Calculated properties

1. K1 O2 Yb1 (#194): DFT-LDA net magnetic moment 0.25 μB/atom; vs experiment: K1 O2 Yb1 (R-3m): saturation moment per atom 0.3675 μB (powder, 0.54 K, pulsed-field magnetization)
2. Se3 Ta1 Tl1 (#62): r2SCAN meta-GGA net magnetic moment 0.00 μB/atom
3. CsF (caesium fluoride) (#194): r2SCANh net magnetic moment 0.00 μB/atom
4. F3 Hg1 Lu1 (#221): HSE06 hybrid DFT net magnetic moment 0.00 μB/atom
5. Ca1 Ge2 Ni2 (#139): r2SCAN meta-GGA net magnetic moment 0.00 μB/atom
6. Ca2 Li3 Mg1 (#166): r2SCAN+rVV10 net magnetic moment 0.00 μB/atom
7. Lu3CN (C2/m): HSE06 hybrid DFT net magnetic moment 0.00 μB/atom
8. N1 Nb1 Te1 (#59): r2SCAN meta-GGA net magnetic moment 0.00 μB/atom
9. Ho1 Li1 P2 S6 (#163): r2SCAN+rVV10 (remark: 4f moments left out) net magnetic moment 0.00 μB/atom
10. Ca1 Cl4 Cs2 (#139): GGA-PBE net magnetic moment 0.00 μB/atom
11. CsAu (caesium auride) (#63): HSEsol net magnetic moment 0.00 μB/atom
12. C3 Co2 N6 (#12): r2SCAN+rVV10 net magnetic moment 0.00 μB/atom